* ordered Ta0.75Nb0.25C (Pm-3m, cubic): PET-OMat-S (machine-learned potential) aggregate compressional wave velocity VP 6.566 km s⁻¹, vt (polycrystal) 3.715 km s⁻¹, elastic-constant Debye temperature TD 548.6 K
* GeO2 (Pa-3): PET-OMAD-S (machine-learned potential) aggregate compressional wave velocity VP 8.322 km s⁻¹, vt (polycrystal) 4.763 km s⁻¹, elastic-constant Debye temperature TD 765.8 K [lab value: GeO2 (amorphous): Debye temperature 307 K (from elastic constants, sound velocities); GeO2 (rutile, P42/mnm): longitudinal speed of sound 8.56 km/s (298 K), transverse speed of sound 4.85 km/s (polycrystal)]
* rock-salt germanium monosulfide: DFT (r2SCAN) aggregate compressional wave velocity VP 5.563 km s⁻¹, vt (polycrystal) 3.420 km s⁻¹, elastic-constant Debye temperature TD 416.7 K
* cubic scandium nitride: PW91 aggregate compressional wave velocity VP 9.826 km s⁻¹, vt (polycrystal) 6.070 km s⁻¹, elastic-constant Debye temperature TD 883.0 K [lab value: Debye temperature 721 K]
* InTe (Fm-3m): PET-OMat-S (machine-learned potential) aggregate compressional wave velocity VP 3.349 km s⁻¹, vt (polycrystal) 1.702 km s⁻¹, elastic-constant Debye temperature TD 180.5 K [lab value: InTe (I4/mcm): Debye temperature 169 K (single crystal, calorimetric, T^3 term of the specific heat)]
* rock-salt tin telluride: DFT (PBEsol) aggregate compressional wave velocity VP 3.670 km s⁻¹, vt (polycrystal) 2.171 km s⁻¹, elastic-constant Debye temperature TD 227.6 K [lab value: longitudinal speed of sound 3005 m/s, transverse speed of sound 1750 m/s (ultrasonic pulse echo), Debye temperature 130 K (calorimetric, specific heat)]
* cubic calcium fluoride: SevenNet-0 (machine-learned potential) aggregate compressional wave velocity VP 6.242 km s⁻¹, vt (polycrystal) 3.355 km s⁻¹, elastic-constant Debye temperature TD 462.7 K [lab value: longitudinal speed of sound 6.667 km/s (fluorite, 298 K, Hill average of single-crystal constants, pulse ultrasonic), transverse speed of sound 3.664 km/s (fluorite, 298 K, Hill average of single-crystal constants, pulse ultrasonic), Debye temperature 470 K (calorimetric, Debye fit near T = 0.3 theta)]
* TaMg7 (Fm-3m, cubic): MACE-MPA-0 (machine-learned potential) aggregate compressional wave velocity VP 4.921 km s⁻¹, vt (polycrystal) 2.660 km s⁻¹, elastic-constant Debye temperature TD 320.1 K
* lead zirconate (PbZrO3) (Pm-3m, cubic), 5 GPa: SevenNet-l3i5 (machine-learned potential) aggregate compressional wave velocity VP 5.915 km s⁻¹, vt (polycrystal) 3.132 km s⁻¹, elastic-constant Debye temperature TD 427.6 K
* BeTe2 (Pa-3): PET-OMat-S+D3(BJ) (machine-learned potential) aggregate compressional wave velocity VP 3.980 km s⁻¹, vt (polycrystal) 2.274 km s⁻¹, elastic-constant Debye temperature TD 268.1 K
* Ba3SiS (Pm-3m, cubic): DFT (PBE) (remark: doubtful) aggregate compressional wave velocity VP 3.610 km s⁻¹, vt (polycrystal) 2.055 km s⁻¹, elastic-constant Debye temperature TD 194.6 K
* Ga3Sr (Pm-3m, cubic): DFT (PBEsol) aggregate compressional wave velocity VP 3.960 km s⁻¹, vt (polycrystal) 2.402 km s⁻¹, elastic-constant Debye temperature TD 283.2 K